According to r2SCAN+rVV10, Hf2S (dihafnium sulfide) (P63/mmc, hexagonal) has a net spin moment of 0.00 μ_B/atom.
At the r2SCANh level, RaTiO3 (Pma2) shows a calculated direct gap Eg^dir of 5.10 eV and a mass density of 6.50 g cm⁻³.
At the r2SCAN+U level, YCoI4F (P-42c, tetragonal) (remark: the magnetic order is undecided) shows a net spin moment of 0.00 μ_B/atom.
At the r2SCAN+U level, K2Mn3F12 (R-3m, rhombohedral) shows a mass density of 3.12 g cm⁻³ and a decomposition energy ΔEd (compound minus competing phases) of 33 meV per atom.
At the r2SCAN+U level, Ba2FeWO6 (Fm-3m) shows a mass density of 7.45 g cm⁻³.
At the DFT (r2SCAN) level, ScMnGe (P-62m) shows a mass density of 5.53 g cm⁻³, a decomposition energy ΔEd (compound minus competing phases) of -48 meV per atom, a cohesive energy of 4.39 eV per atom and an electronic DOS g(EF) of 0.61 per eV per atom.
At the DFT (r2SCAN) level, ordered ReAs0.25P0.75 (R3, rhombohedral) shows a mass density of 12.99 g cm⁻³, a decomposition energy ΔEd (compound minus competing phases) of 147 meV per atom and a cohesive energy of 5.58 eV per atom.
According to hybrid DFT (HSE06), tetragonal sodium thiophosphate (P-421c, tetragonal) has a calculated direct gap Eg^dir of 3.38 eV. In the lab, it shows a band gap of 4.05 eV (powder, UV-vis diffuse reflectance).
At the r2SCAN+rVV10 level, K2ZrAs2Se6 (P-3) shows a volume of 28.6 Å³/atom.
According to r2SCAN+rVV10, Rb4HgAs2 (R-3m, rhombohedral) has a calculated band gap of 0.88 eV.
At the DFT (r2SCAN) level, EuHfSbO6 (P312, trigonal) (remark: the magnetic order is undecided) shows a net spin moment of 0.67 μ_B/atom.
According to DFT (r2SCAN), TlHgF2 (I4/mmm, tetragonal) has a volume of 19.9 Å³/atom.
At the DFT (r2SCAN) level, Bi2MgHfO6 (R3, rhombohedral) shows a volume of 13.5 Å³/atom.
At the r2SCAN+U level, UO2 (uranium dioxide) (Cmce, orthorhombic) shows a formation enthalpy of -3.70 eV per atom. Experiment gives UO2 (cubic, Fm-3m) a formation enthalpy of -1085 kJ/mol (298 K).
According to r2SCAN+rVV10, Eu2I3Br (Pmc21) has a shear modulus of 12 GPa and a Young modulus of 31 GPa.
According to r2SCAN+U, perovskite MnVO3 (Pnma) has a formation enthalpy of -2.29 eV per atom.
At the DFT (r2SCAN) level, Zn2Mn2TeO8 (C2/m, monoclinic) shows a formation enthalpy of -1.61 eV per atom.
At the DFT (r2SCAN) level, CsRuO3 (Pmmn, orthorhombic) shows a volume of 18.0 Å³/atom.
At the DFT (r2SCAN) level, FeSb3 (iron triantimonide) (Im-3, cubic) shows a formation enthalpy of 0.05 eV per atom.
According to r2SCAN+U+rVV10, Mn(BF4)F (P4/n, tetragonal) has a mass density of 3.22 g cm⁻³ and a decomposition energy ΔEd (compound minus competing phases) of 11 meV per atom.
According to DFT (r2SCAN), TaTe4 (P4/mcc) has a mass density of 7.58 g cm⁻³, a decomposition energy ΔEd (compound minus competing phases) of 18 meV per atom, a cohesive energy of 3.68 eV per atom and an electronic DOS g(EF) of 0.274 per eV per atom.
According to DFT (r2SCAN), LaFe2PN (Cmcm, orthorhombic) has a volume of 14.5 Å³/atom.
At the GW (G₀W₀@HSE06) level, Li2O2 (lithium peroxide) (P-62m, hexagonal) shows a calculated band gap of 6.64 eV. In the lab, Li2O2 (P63/mmc) shows an optical gap of 3.0 eV (powder, 295 K, UV/Vis diffuse reflectance).
According to r2SCAN+rVV10, Hg3Te2Se (Cc, monoclinic) has a net spin moment of 0.00 μ_B/atom.